{"compound": "V2MoO8", "space_group": "Cmm2, orthorhombic", "system": "-2% [001] uniaxial strain", "method": "PBEsol", "atomic volume [Å3/atom]": 13, "experiment": "unstrained V2MoO8 (Cmm2): volume 13.18 Å³/atom (diffraction)"}
{"compound": "K2BaW2O8", "space_group": "R-3m, rhombohedral", "method": "HISS", "average electron effective mass [m_0]": 0.50}
{"compound": "Cd4Zn4S7Se", "space_group": "P3m1, trigonal", "method": "PBEsol", "average electron effective mass [m_0]": 0.13}
{"compound": "hafnium germanate", "space_group": "P-42_1m, tetragonal", "method": "WC", "mh* (harmonic average over directions) [m_0]": 2.016}
{"compound": "α-titanium", "system": "+1% [11-20] uniaxial strain", "method": "GFN1-xTB (tight binding)", "strain-induced change in total energy [meV atom⁻¹]": 1.197, "σ (uniaxial, tension positive) [GPa]": 1.621}
{"compound": "MgBeSi2As4", "space_group": "I-4", "method": "HSE06", "computed band gap [eV]": 1.8}
{"compound": "TiZrNb2Si2", "space_group": "I4mm", "method": "PBEsol", "bulk modulus [GPa]": 160}
{"compound": "CsPdI3", "space_group": "C2/m", "method": "PBEsol", "aggregate shear-wave velocity VS [km s⁻¹]": 0.908, "θD^el [K]": 86.68}
{"compound": "Sc2SiGe", "space_group": "Amm2, orthorhombic", "system": "strained +2.25% in shear between [010] and [001]", "method": "r2SCAN", "N(E) within ~0.2 eV of EF [states/eV per atom]": 0.471, "avg. Fermi velocity vF [10⁵ m/s]": 4.704, "strain-induced change in total energy [meV atom⁻¹]": 1.888, "shearing stress [GPa]": 1.438}
{"compound": "MgZn3Se3Te", "space_group": "P3m1", "method": "r2SCAN", "lowest zone-center optical phonon frequency (negative if imaginary) [cm^-1]": 40.10}
{"compound": "BeCd3TeS3", "space_group": "R3m, rhombohedral", "method": "PBEsol", "average electron effective mass [m_0]": 0.16}
{"compound": "Au3SF2", "space_group": "Immm, orthorhombic", "system": "+1.6% [100] uniaxial strain", "method": "vdW-DF2", "N(E) within ~0.2 eV of EF [states/eV per atom]": 0.293, "strain-induced change in total energy [meV atom⁻¹]": 0.625, "σ (uniaxial, tension positive) [GPa]": 0.611}
{"compound": "HfZrInAl", "space_group": "P4mm", "system": "on the lattice of HfTiInAl", "method": "HSE06", "computed band gap [eV]": 0.0}
{"compound": "Lu2AlSi2", "space_group": "Immm, orthorhombic", "method": "r2SCAN", "volumetric mass density [g/cm^3]": 7.623, "average nearest-neighbor distance [angstrom]": 2.633, "a [angstrom]": 3.998, "b-axis length [angstrom]": 5.618, "lattice constant c [angstrom]": 8.400, "average distance from the Lu site to its 15 nearest neighbors [angstrom]": 3.203, "experiment": "a = 4.001, b = 5.662, c = 8.416 Å (single crystal, single-crystal X-ray diffraction, on the paper's own axes)"}
{"compound": "Sr2CuO4", "space_group": "I4/mmm, tetragonal", "system": "at 8 gigapascals", "method": "r²SCAN+D3(BJ)", "atomic volume [Å3/atom]": 12}
{"compound": "Sn4P7N", "space_group": "R3", "method": "LDA", "computed band gap [eV]": 0.0}
{"compound": "Ti6AgSb2", "space_group": "P-62m, hexagonal", "method": "PBEsol", "N(E) within ~0.2 eV of EF [states/eV per atom]": 0.853, "isotropic shear modulus μ (Hill approximation) [GPa]": 55.34, "Young's modulus (Voigt–Reuss–Hill average) [GPa]": 145.0, "c11 [GPa]": 206.4, "c12 [GPa]": 105.0, "c13 [GPa]": 95.04}
{"compound": "CdMnTe2", "space_group": "Pmm2, orthorhombic", "method": "AK13", "remark": "not the ground state", "highest spin moment of any atom [μ_B]": 4.537}
{"compound": "K2SeCl4", "space_group": "I4/mmm", "system": "on the lattice of K2TeCl4", "method": "vdW-DF2", "remark": "without LO-TO splitting", "ω_max(Γ) [cm^-1]": 226}
{"compound": "Cu3Au2Sn", "space_group": "C2/m", "system": "-3% biaxial strain in the (010) plane, other dimensions held", "method": "LDA", "remark": "doubtful: it relaxed to a cell whose proportions differ from the given one's by over 8%", "N(E) within ~0.2 eV of EF [states/eV per atom]": 0.264, "strain-induced change in total energy [meV atom⁻¹]": 29.53, "average in-plane stress (tensile positive) [GPa]": -11.62}
{"compound": "potassium nitrite", "space_group": "Amm2, orthorhombic", "method": "PBEsol+D3", "enthalpy of formation [eV per atom]": -1.1, "experiment": "KNO2 (phase not stated): formation enthalpy -88.5 kcal/mol, or -0.959 eV/atom (298 K)"}
{"compound": "NbMoSi4", "space_group": "C2/m", "system": "at 3 GPa", "method": "HSE06", "lowest zone-center optical phonon frequency (negative if imaginary) [cm^-1]": 206.3}
{"compound": "zinc-blende ZnSe", "system": "uniaxial ε_[110] = +4.5%, ε⊥ = 0", "method": "HSE06", "computed lowest direct bandgap [eV]": 2.124, "experiment": "unstrained ZnSe (F-43m): band gap 2.58 eV (298 K)"}
{"compound": "MgCdO2", "space_group": "R3m", "method": "HSE06", "enthalpy of formation [eV per atom]": -1.8}
{"compound": "Nb2Si", "space_group": "P-62m, hexagonal", "method": "HSE06", "atomic volume [Å3/atom]": 16}
{"compound": "W2PtNi", "space_group": "Pmm2, orthorhombic", "method": "r2SCAN", "ρ(300 K) [μΩ cm]": 17}
{"compound": "HgInPSe", "space_group": "R3m, rhombohedral", "method": "PBEsol", "remark": "without LO-TO splitting", "ω_max(Γ) [cm^-1]": 301}
{"compound": "Ta2GeSi3", "space_group": "C2, monoclinic", "method": "optB88-vdW", "N(E) within ~0.2 eV of EF [states/eV per atom]": 0.281}
{"compound": "Ga3N2As", "space_group": "P3m1, trigonal", "system": "(10-10) plane strained biaxially by +2%, remaining dimensions unchanged", "method": "PBEsol", "remark": "without LO-TO splitting", "ω_max(Γ) [cm^-1]": 604}
{"compound": "CsBe4P3", "space_group": "P4/mmm, tetragonal", "system": "+1% [100] uniaxial strain", "method": "HSE06", "computed band gap [eV]": 1.5}
{"compound": "Cd4ZnSTe4", "space_group": "R3m", "method": "N12", "atomic volume [Å3/atom]": 31}
{"compound": "Al4PAsSb2", "space_group": "R3m, rhombohedral", "system": "strained +1.2% in shear between [1-100] and [11-20]", "method": "PET-MAD-S 1.6 (machine-learned potential)", "strain-induced change in total energy [meV atom⁻¹]": 0.317, "shearing stress [GPa]": 0.376}